First-principles data

Compound & Symmetry & Case & Theory & Cell volume per atom [Å^3/atom] & measured \\
\hline
HfPdSi & Pnma & -1.5% biaxial strain in the (001) plane & PET-MAD-S 1.6 (machine-learned potential) & 15.7 & unstrained HfPdSi (Pnma): volume 16.05 Å³/atom (diffraction) \\